Calculated properties

Rb2LiScSb2 in Ibam, #72 by r2SCAN => ΔEf -0.86 eV atom⁻¹
MgAlPS in Pmc21 by r2SCAN => magnetic moment per atom 0.00 μ_B/atom
Mn2Ge in P63/mmc, #194 by r2SCAN => E_hull (compound itself excluded from the hull) 29 meV atom⁻¹, DOS at the Fermi level 0.41 per eV per atom
NdMg3 in R-3m, #166 by PBE => density 3.40 g cm⁻³, E_hull (compound itself excluded from the hull) 39 meV atom⁻¹, DOS at the Fermi level 0.92 per eV per atom
AgMnF3 in Pnma, #62 by a study of an altermagnet's splitting in HSE06 (with r2SCAN's k-mesh correction) (remark: from a coarse k-mesh) => HSE06-calculated average altermagnetic (AM) splitting of opposite-spin bands 0.003 eV
alpha-sodium aluminate by r2SCAN => ΔEf -2.81 eV atom⁻¹; vs measured: NaAlO2 (Pna21): formation enthalpy -1137.3 kJ/mol (298 K)
PtCd4 in I4/m, #87 by r2SCAN => volume per atom 18.9 Å³/atom
cubic potassium hexabromoplatinate(IV) in Fm-3m, #225 by r2SCAN+rVV10 => density 4.68 g cm⁻³, E_hull (compound itself excluded from the hull) -88 meV atom⁻¹, cohesive energy Ec 3.02 eV atom⁻¹; vs measured: density 4.54 g/cm³
Cs2RbHgF5 in Pmc21, #26 by r2SCAN => density 5.16 g cm⁻³, E_hull (compound itself excluded from the hull) 27 meV atom⁻¹, cohesive energy Ec 3.26 eV atom⁻¹
AgBeP in P4/nmm, #129 by r2SCAN+rVV10 => ΔEf -0.07 eV atom⁻¹
Fe2Co2Zn in R-3m by r2SCAN => density 8.38 g cm⁻³, cohesive energy Ec 4.13 eV atom⁻¹, DOS at the Fermi level 0.501 per eV per atom
calcium magnesium nitride in P-3m1, #164 by HSE06 => calculated Eg^dir 3.30 eV; vs measured: band gap 3.2 eV (trigonal P-3m1, powder, 300 K, diffuse reflectance)
Ba(OH)F·2H2O in P4/nmm, #129 by r2SCAN+rVV10 => volume per atom 10.3 Å³/atom
corundum-type cobalt(III) oxide by HSE06 => HSE06 bulk modulus 285 GPa, modulus of rigidity from HSE06 183 GPa, E (HSE06) 452 GPa
MnNiIn in P63/mmc, #194 by r2SCAN => density 8.24 g cm⁻³, E_hull (compound itself excluded from the hull) 64 meV atom⁻¹, cohesive energy Ec 3.57 eV atom⁻¹, DOS at the Fermi level 0.39 per eV per atom
VCo5Pt2 in Amm2, #38, compare: mixture by RPBE against the same mixture => RPBE reaction energy for formation from the competing phases 14 meV atom⁻¹
titanite-type CaAlTaO5 by r2SCAN => ΔEf -3.33 eV atom⁻¹
hexachlorobenzene in P-1, #2, scheme: MBD, parts: molecules by PBE+MBD => equilibrium volume V0 at the PBE+MBD level 20.13 Å³/atom, crystal lattice energy calculated with MBD-corrected PBE 72.6 kJ/mol
CsLi2CuS2 in I4/mmm, #139 by HSE06 => calculated Eg^dir 3.88 eV
Ca2Pt2Ag in Immm, #71 by r2SCAN => ΔEf -0.82 eV atom⁻¹
mercuric chloride in Pnma, #62 by HSE06 => calculated Eg 4.13 eV; vs measured: band gap 4.4 eV
Lu3H2O3F in P3m1, #156 by HSE06 => calculated Eg^dir 5.65 eV
Mg2Ga2O5 in C2/m by r2SCAN => density 4.92 g cm⁻³, E_hull (compound itself excluded from the hull) 41 meV atom⁻¹, cohesive energy Ec 5.06 eV atom⁻¹
Co4Be11Si3 in P3m1, #156 by r2SCAN => density 4.53 g cm⁻³, E_hull (compound itself excluded from the hull) 43 meV atom⁻¹, cohesive energy Ec 4.33 eV atom⁻¹, DOS at the Fermi level 0.32 per eV per atom
CaSc2ON2 in I4/mmm by HSE06 => calculated Eg 1.51 eV
Cu5Mg2O8 in Immm, #71 by a learned potential, which relaxed it where DFT didn't => volume after relaxation with a machine-learning potential only 12.34 Å³/atom, formation energy (MLIP relaxation, no DFT) -1.180 eV atom⁻¹, MLIP hull distance at the MLIP-optimized geometry 165 meV atom⁻¹
NaBi2VO6 in P21, #4 by r2SCAN => E_hull (compound itself excluded from the hull) -8 meV atom⁻¹
Na2MnSiO4 in Pc by r2SCAN+U => magnetic moment per atom 0.00 μ_B/atom
NaBiF4 in P3 by r2SCAN => density 6.50 g cm⁻³, E_hull (compound itself excluded from the hull) -24 meV atom⁻¹, cohesive energy Ec 3.91 eV atom⁻¹
RbNa2HoBr6 in C2, #5 by r2SCAN+rVV10 (remark: 4f moments left out) => magnetic moment per atom 0.00 μ_B/atom
Th2NiPt in Amm2 by r2SCAN => bulk modulus 114 GPa
ScMgNi2 in Fm-3m, #225 by r2SCAN => magnetic moment per atom 0.00 μ_B/atom